First-principles data

Hf2SSe3 [P-3m1]
functional: vdW-DF-cx
theoretical energy band gap: 0.57 eV
experimental value: Hf2SSe3 (alloy, P-3m1): band gap = 1.35 eV (300 K, optical absorption edge)

Li$_{4}$ZrTiSi$_{2}$O$_{10}$ [P4mm, tetragonal]
functional: HSE06
theoretical energy band gap: 5.09 eV